We ran r2SCAN+rVV10 on ThNiSn in F-43m and found that its shear modulus μ is 54 GPa and its elastic modulus (E) is 140 GPa.

When FeTiTaO6 in P4_2nm, #102 is calculated with r2SCAN+U, the total magnetic moment per atom is 0.00 μB per atom.

When Zr3AsTe3 in P6_3/m, #176 is calculated with r²SCAN, the total magnetic moment per atom is 0.00 μB per atom.

When CsSbSe2 in P21/c is calculated with HSE06, the calculated band gap Eg is 1.92 eV.

When ZnBeGe2N4 in I-42m is calculated with r²SCAN, the E_form is -0.52 eV/atom.

When Sr2La2Cr3MoO12 in C2/m, #12 is calculated with r²SCAN (remark: the magnetic order is undecided), the total magnetic moment per atom is 0.10 μB per atom.

When Tc4Co11Ge5 (01-15) in R-3m, #166 is calculated with r²SCAN, the γ_surf is 2.09 J/m^2.

We ran HSE06 on CuMn2V3(PO4)6 in P1, #1 and found that its atomic volume is 12.0 A^3/atom.

We ran AFQMC on cohesion (against r2SCAN+rVV10) on AgAl3As2Te2 in P-4m2, #115 and found that its AFQMC correction to the cohesive energy is -0.11 eV/atom.

When Ti2SnO6 in C2/m, #12 is calculated with r²SCAN, the calculated band gap Eg is 2.90 eV.

We ran r²SCAN on Li2MnH4 in Cmmm, #65 and found that its total magnetic moment per atom is 0.00 μB per atom.

When double perovskite calcium orthotellurate is calculated with HSE06, the calculated band gap Eg is 5.53 eV.

When ZnTi3N2 in P63/mmc is calculated with r2SCAN+DMFT at 600 K, paramagnetic, the DMFT mass enhancement is 1.17, the Sommerfeld coefficient γ per formula unit from DMFT is 6.1 mJ/(mol K²), the instantaneous local moment (DFT+DMFT) is 1.52 μ_B, the long-time μ_loc (DMFT) is 0.08 μ_B and the PM-state E_gap (DMFT) is 0.0 eV.

When CoTeO3 in Pbca is calculated with r²SCAN, the E_form is -1.12 eV/atom.

When PbAs2O6 in P-31m, #162 is calculated with HSE06, the calculated direct band gap is 4.24 eV.

When sodium rhodanide (100) in Pnma, #62 is calculated with r2SCAN+rVV10, the γ_surf is 0.25 J/m^2.

We ran the RPA on the bulk modulus (on r2SCAN's orbitals) on WCoB in Pnma and found that its RPA bulk modulus is 339 GPa.

We ran r2SCAN+rVV10 on Fe5Ge2 in C2/m, #12 and found that its theoretical density is 8.16 g/cc, its formation energy with respect to competing phases is 56 meV atom⁻¹, its E_coh per atom is 4.71 eV/atom and its electronic density of states at the Fermi level N(EF) is 0.52 per eV per atom.

When GdVO3 in Pnma is calculated with r²SCAN, the atomic volume is 11.5 A^3/atom.

When Sc3Fe2Si3 in Cmcm, #63 is calculated with r²SCAN, the compression modulus is 110 GPa.

We ran r²SCAN on Sr2Ti6O13 (100) in C2/m, #12 (remark: may be polar) and found that its γ_surf is 0.94 J/m^2.

When Li3Cu2O4 in C2/m, #12 is calculated with r²SCAN, the atomic volume is 9.7 A^3/atom. When it is measured, the volume is 9.74 Å³/atom (diffraction).

When GdCoGa2 in Cmmm is calculated with r²SCAN, the compression modulus is 94 GPa.

We ran r²SCAN on Mg3WN4 in Pmn2_1, #31 and found that its E_form is -1.08 eV/atom.

When BWO in Aea2, #41 is calculated with r2SCAN+U, the calculated V(dE_g/dV) is 6.02 eV, the band gap pressure coefficient is -85.8 meV per GPa and the calculated volume deformation potential of the minimum direct band gap is 6.02 eV.

When RaBrCl (001) in Pnma, #62 is calculated with r2SCAN+rVV10, the IP is 6.48 eV.

We ran HSE06 on hexagonal ErGaO3 (remark: 4f levels left out) and found that its calculated direct band gap is 4.78 eV.

We ran r²SCAN on MgSeO4 in Pnma and found that its E_form is -1.56 eV/atom. As measured, MgSeO4 (phase not stated) has a formation enthalpy of -968.51 kJ/mol (298 K).

We ran r²SCAN on MnFeGe in P-3m1, #164 and found that its total magnetic moment per atom is 0.56 μB per atom.

We ran r2SCAN+rVV10 on CsMgAs in P4/nmm, #129 and found that its E_form is -0.86 eV/atom.

We ran AFQMC on cohesion (with the RPA's size correction) on K2CdZnF6 in P4/mmm, #123 and found that its cohesive energy from auxiliary-field quantum Monte Carlo is 3.665 eV/atom and its fraction of the cohesive energy due to electron correlation is 28 %.

When TaCu3 (331) in Fm-3m, #225 is calculated with r²SCAN, the γ_surf is 2.33 J/m^2.